DFT results

MS-PBEl predicts that Hf3In (space group #223) has a ΔH_f of -0.16 eV per atom.
DFT (PBEsol) predicts that HfTiWPd (space group #99) (on the lattice of HfTiNbPd) has an ab-plane electron-phonon resistivity at 300 K of 17.36 μΩ cm, a c-axis resistivity due to electron-phonon scattering at 300 K of 28.04 μΩ cm, an electron-phonon interaction constant lambda of 0.383 and an electron mean free path at 300 K of 6.637 nm.
Experiment gives GaN (P63mc) a highest zone-centre phonon of 692 cm⁻¹ (300 K, inelastic x-ray scattering). DFT (PBEsol) gives hexagonal GaN (remark: without LO-TO splitting) a maximum zone-center phonon frequency (no LO-TO splitting) of 678 1/cm.
PET-OMat-S (machine-learned potential) gives V2Os3 (space group I4/mmm) a mean atomic volume of 14.1 Å³ per atom.